Simulation summary

calcium aluminum oxide (Ca₂Al₂O₅) (space group Fmmm, #69) by SCAN+rVV10 -> volume per atom 11.3 Å³ per atom
Ti₄Zn₃ intermetallic (space group P6/mmm, #191) by SevenNet-0 (machine-learned potential) -> volume per atom 15.4 Å³ per atom
gold indium telluride (AuInTe₄) (space group C2/m, #12) by MS-B86bl -> calculated electronic band gap 0.00 eV
ilmenite MgTiO₃ by HSE -> volume per atom 10.2 Å³ per atom [measured: volume 10.25 Å³/atom (diffraction)]
BaN6 (space group Fddd) by r²SCAN (remark: without LO-TO splitting) -> ω_max(Γ) 2163 cm⁻¹
rubidium calcium fluoride (Rb₂CaF₄) (space group I4/mmm, #139) by GGA-PBEsol -> volume per atom 19.4 Å³ per atom
Nb1 S3 Te1 Zr1 (space group P3m1, #156) by rVV10 -> K0 36 GPa
Ti₃Ag intermetallic (space group Pm3̄n, #223), biaxially strained by -3% in the (001) plane by HSE (remark: without LO-TO splitting) -> ω_max(Γ) 327 cm⁻¹
3R-MoSe₂, uniaxially strained by -1.6% along [0001] by GFN1-xTB (tight binding) (remark: doubtful: it relaxed to a cell whose proportions differ from the given one's by over 8%) -> strain energy 1.115 meV per atom, axial stress under uniaxial loading (tensile positive) -1.170 GPa
Cd3 S3 Te1 Zn1 (space group Pm, #6) by r²SCAN (remark: without LO-TO splitting) -> ω_max(Γ) 297 cm⁻¹
indium tin antimonide (InSnSb) (space group P3m1, #156) by r²SCAN -> volume per atom 29.3 Å³ per atom
antifluorite Na₂O by LDA -> volume per atom 13.3 Å³ per atom [measured: volume 14.25 Å³/atom (diffraction)]
YCd₂ intermetallic (space group P6/mmm, #191) by r²SCAN -> volume per atom 24.3 Å³ per atom [measured: YCd2 (P-3m1): volume 24.09 Å³/atom (diffraction)]
Pd1 S4 Si1 (space group C2/m, #12) by rVV10 -> E_form -0.50 eV/atom
C1 Sc1 Se1 Y1 (space group P3̄m1, #164) by GGA-PBEsol -> unit cell dimension a 3.595 Å, c lattice constant 12.67 Å, mass density 5.264 g/cc, average distance from each atom to its closest neighbor 2.510 Å
baddeleyite-type NbNO (space group P2₁/c, #14), biaxially strained by +1% in the (010) plane by GGA-PBEsol (remark: without LO-TO splitting) -> ω_max(Γ) 788 cm⁻¹
yttrium scandium sulfide (YScS₂) (space group P4/mmm, #123) by PET-OMAD-S (machine-learned potential) -> Voigt–Reuss–Hill shear modulus 46.18 GPa, polycrystalline Young's modulus (Hill) 119.8 GPa, highest zone-center phonon frequency of the computed cell 348.2 cm⁻¹, formation energy referenced to the Fm3̄m phases of ScS and YS 38.93 meV per atom, Poisson's ratio νH in the Hill approximation 0.298, aggregate compressional wave velocity VP 6.065 km s⁻¹
HfScZn₂ intermetallic (space group Fm3̄m, #225), lattice parameters set to HfTiZn₂ values by HSE -> lowest ω_opt(Γ) (< 0 if imaginary) 167.9 cm⁻¹
Cd5 S4 Se1 (space group R3m, #160), pressure: 8 GPa by MGGAC -> calculated electronic band gap 2.00 eV
La3GaC (space group Pm-3m), on the lattice of Gd3GaC by GGA-PBEsol -> lowest ω_opt(Γ) (< 0 if imaginary) -211.1 cm⁻¹
magnesium tantalum carbide (MgTa₂C) (space group R3m, #160) by r²SCAN -> volume per atom 15.7 Å³ per atom
WMoSi4 (space group P4/mmm) by r2SCAN+SOC -> E_form -0.38 eV/atom
Ga2B4As3Sb3 (space group P3m1) by HSE -> volume per atom 18.8 Å³ per atom
NbPdAl intermetallic (space group P6₃/mmc, #194), lattice parameters set to NbPdGa values by rSCAN -> electronic density of states near the Fermi level (within about 0.2 eV) 0.637 states/eV per atom
MnGaSn (space group I4mm) by MACE-MPA-0 (machine-learned potential) (remark: not the ground state; doubtful: it relaxed to a cell whose proportions differ from the given one's by over 8%) -> E_form 0.09 eV/atom
c-TiS₂ by WC -> E_form -1.45 eV/atom [measured: TiS2 (P-3m1): formation enthalpy -407 kJ/mol (powder, thermochemical tables of Kubaschewski et al.)]
gold aluminum gallium sulfide (Au₂AlGaS₄) (space group I4̄, #82) by GGA-PBEsol -> E_form -0.49 eV/atom
Lu2 S1 Te1 (space group R3m, #160) by BEEF-vdW -> volume per atom 23.5 Å³ per atom
La3Zn2Ga (space group Cmmm) by PET-OMat-S (machine-learned potential) (remark: without LO-TO splitting) -> ω_max(Γ) 131 cm⁻¹
Cl2 F2 La2 Se1 (space group R3̄m, #166) by rVV10 -> lowest ω_opt(Γ) (< 0 if imaginary) 54.69 cm⁻¹
Mg3 Se1 Te2 (space group I4̄m2, #119) by GGA-PBEsol -> Voigt–Reuss–Hill shear modulus 12.49 GPa, polycrystalline Young's modulus (Hill) 33.92 GPa, single-crystal elastic constant C11 61.05 GPa, single-crystal elastic constant C12 24.86 GPa, single-crystal elastic constant C13 34.90 GPa
copper aluminum telluride (CuAlTe₂) (space group R3m, #160) by TPSS (remark: doubtful: it includes the strain energy of another functional's geometry) -> E_form -0.21 eV/atom